{"compound": "MgAlTe2I", "space_group": "P3m1, No. 156", "method": "HSE06 with spin-orbit coupling where it matters", "electron effective mass m* [mₑ]": 0.38}
{"compound": "Zr5Te6", "space_group": "Pm, No. 6", "method": "r2SCAN+D4", "density [g/cm^3]": 7.03, "energy relative to competing phases [meV per atom]": 45, "Fermi-level density of states [per eV per atom]": 0.42}
{"compound": "La5YF18", "space_group": "C2", "method": "HSE06", "computed Eg [eV]": 9.77}
{"compound": "ScZrTc2", "space_group": "Fm-3m, No. 225", "method": "r²SCAN", "ΔEf [eV per atom]": -0.22}
{"compound": "LaC6", "space_group": "P6/mmm, No. 191", "method": "r²SCAN", "density [g/cm^3]": 4.45, "cohesive energy [eV per atom]": 7.23, "Fermi-level density of states [per eV per atom]": 0.236}
{"compound": "1T-palladium ditelluride", "method": "r²SCAN", "intrinsic resistivity at 300 K [uOhm cm]": 23.3, "measured": "resistivity 23 μΩ cm (single crystal, 295 K, electrical transport)"}
{"compound": "CsCdScSe3", "space_group": "Cmcm, No. 63", "method": "HSE06", "computed Eg [eV]": 2.66}
{"compound": "SrO", "space_group": "P63/mmc", "method": "optB86b-vdW", "density [g/cm^3]": 5.11, "measured": "SrO (cubic, Fm-3m): density 5.1 g/cm³ (298 K)"}